- Al3In2Cu5O10 (P-1, #2): HSE06 calculated direct band gap 2.75 eV
- Cu2RhIrO4 (R-3m): HSE06 calculated direct band gap 2.43 eV
- Cs6LaScAs4O16 (P-3m1, #164): HSE06 calculated direct band gap 5.68 eV
- SrLi2O2 (Pnma, #62): HSE06 calculated direct band gap 5.75 eV
- SnPbRbTe2Cl (Pmn21, #31): HSE06 calculated direct band gap 1.21 eV, mass density 5.41 g cm⁻³
- ordered Mg0.5Zn0.5O (Pmmn, #59): HSE06 calculated direct band gap 4.78 eV; vs measured: Mg0.5Zn0.5O (alloy, P63mc): band gap 4.5 eV (film)
- RbGeCl3 (P21/m, #11): HSE06 calculated direct band gap 4.63 eV; vs measured: optical gap 3.9 eV (powder, UV-visible absorption edge)
- TaAlN2 (P63/mmc, #194): HSE06 calculated direct band gap 2.20 eV
- SiO2 (C2/m): HSE06 calculated direct band gap 7.23 eV; vs measured: SiO2 (P42/mnm): optical gap 8.75 eV (single crystal, 290 K, optical absorption threshold)
- Cd2Cs2O3 (P21/m, #11): HSE06 calculated direct band gap 2.33 eV
- layered CrLiO2 (R-3m, #166): r2SCAN calculated direct band gap 3.01 eV
- 2H-WS2: r2SCAN+rVV10 calculated direct band gap 1.98 eV; vs measured: smallest direct gap 1.97 eV (spectroscopic ellipsometry)
- GaZn2LiO4 (I-42m, #121): r2SCAN calculated direct band gap 2.35 eV
- defect chalcopyrite CdAl2S4 (I-4): HSE06+D3 calculated direct band gap 4.19 eV, mass density 3.21 g cm⁻³, energy above the lowest-energy combination of other phases 40 meV per atom; vs measured: band gap 3.82 eV (single crystal, 295 K, transmittance and reflectance), density 3.04 g/cm³ (defect chalcopyrite, 298 K)
- wurtzite ZnTe: HSE06 calculated direct band gap 2.33 eV; vs measured: ZnTe (P63mc): band gap 2.3 eV (nanostructure, micro-photoluminescence of single nanowires at room temperature)
- ordered Ga1.5Al0.5O3 (R3, #146): HSE06 calculated direct band gap 5.45 eV; vs measured: Ga1.5Al0.5O3 (alloy, monoclinic beta, C2/m): band gap 5.15 eV (film, XPS energy loss onset)
- TiFe2Si (Fm-3m, #225): PBEsol calculated direct band gap 0.40 eV; vs measured: TiFe2Si (full Heusler L2_1, Fm-3m): band gap 0.4 eV (film, 300 K, optical absorption)
- TlBiF8 (P-1): HSE06 calculated direct band gap 3.92 eV
- ThNBr (P4/nmm, #129): HSE06+D3 calculated direct band gap 3.65 eV, mass density 8.95 g cm⁻³, energy above the lowest-energy combination of other phases -335 meV per atom
- Li3AlTe3 (C2221): HSE06 calculated direct band gap 3.07 eV
- ZnMoO4 (P2/c): HSE06 calculated direct band gap 3.55 eV; vs measured: optical gap 3.17 eV (at an unstated temperature, by optical absorption, on a powder of microcrystals)
- wolframite-type TaScO4: r2SCAN calculated direct band gap 4.67 eV
- TcBiPbO7 (P-3, #147): HSE06 calculated direct band gap 3.17 eV
- PdCs2I2Cl4 (I4/mmm, #139): HSE06 calculated direct band gap 1.70 eV
- ScCuTe2 (I-42d, #122): HSE06 calculated direct band gap 2.00 eV
- NbMoO5Cl (Pm): HSE06 calculated direct band gap 3.46 eV
- YLiRb2F6 (Fm-3m, #225): HSE06 calculated direct band gap 9.35 eV
- Sc2Cs3I9 (P63/mmc, #194): HSE06 calculated direct band gap 2.99 eV
- LaLiNH (P3m1, #156): r2SCAN calculated direct band gap 2.35 eV
- KVO3 (Pbcm): HSE06 calculated direct band gap 4.65 eV; vs measured: band gap 3.1 eV (powder, 295 K, diffuse reflectance)
- AlTl3TeI4 (P1, #1): HSE06 calculated direct band gap 2.48 eV
- NaClO3 (P213): r2SCAN calculated direct band gap 6.23 eV